Calculated properties

ordered AuGa₀.₅Al₁.₅ (Pn3̄m, no. 224)
functional: PBEsol
V/N: 18 Å³/atom

KLi2BAs2 (I4/mmm)
functional: r²SCAN+rVV10
V/N: 22 Å³/atom

NaCa₂Sb (sodium calcium antimonide) (R3̄m, no. 166)
functional: HSE06
V/N: 40 Å³/atom

MnF₄ (manganese fluoride) (P4₃2₁2, no. 96)
functional: r²SCAN+U
V/N: 23 Å³/atom

Pd₅TlP₃ (palladium thallium phosphide) (Cmcm, no. 63)
functional: r2SCAN
V/N: 17 Å³/atom

Cs2AgBiCl6 double perovskite (Fm-3m)
functional: r²SCAN+rVV10
V/N: 31 Å³/atom
measured: volume 31.43 Å³/atom (293 K, diffraction)

LiCuBe (Imma)
functional: r2SCAN
V/N: 12 Å³/atom

AgI (silver iodide) (Cmcm, no. 63)
functional: r²SCAN+rVV10
V/N: 28 Å³/atom
measured: AgI (P6mm): volume 34.45 Å³/atom (diffraction)

Na₅(CN₂)₂(N₃) (I4/mmm, no. 139)
functional: r2SCAN
V/N: 13 Å³/atom

Pt4Ag4Hg (I4/mmm)
functional: r2SCAN
V/N: 17 Å³/atom

Li-Ca-Cd compound LiCaCd (Imm2, no. 44)
functional: r2SCAN
V/N: 26 Å³/atom

Pt4SiH2 (P4/mmm)
functional: r2SCAN
V/N: 12 Å³/atom

K₃Pb₂Sn₄H₃ (potassium lead tin hydride) (P31m, no. 157)
functional: r²SCAN+rVV10
V/N: 28 Å³/atom

Na₂MgTiS₄ (sodium magnesium titanium sulfide) (Pc, no. 7)
functional: r2SCAN
V/N: 25 Å³/atom

Cu2In3Sn (Fmm2)
functional: r2SCAN
V/N: 20 Å³/atom

CsAuIBr₂ (I4/mmm, no. 139)
functional: r²SCAN+rVV10
V/N: 36 Å³/atom

NaLaCd₂O₄ (sodium lanthanum cadmium oxide) (P2/m, no. 10)
functional: HSE06
V/N: 14 Å³/atom

AcThPTe (R3m, no. 160)
functional: r2SCAN
V/N: 31 Å³/atom

MgAuP (magnesium gold phosphide) (F4̄3m, no. 216)
functional: r2SCAN
V/N: 19 Å³/atom

BaSiC (P4/nmm)
functional: r²SCAN+rVV10
V/N: 27 Å³/atom

Ca₂SBr₂ (P3̄m1, no. 164)
functional: r²SCAN+rVV10
V/N: 28 Å³/atom

Na₂LuInO₄ (sodium lutetium indium oxide) (R3̄m, no. 166)
functional: r²SCAN+rVV10
V/N: 13 Å³/atom

CsSbSe₂ (Cm, no. 8)
functional: r2SCAN
V/N: 39 Å³/atom
measured: CsSbSe2 (P21/c): volume 35.65 Å³/atom (diffraction)

Ca3Zr2TiO9 (P3c1)
functional: r2SCAN
V/N: 13 Å³/atom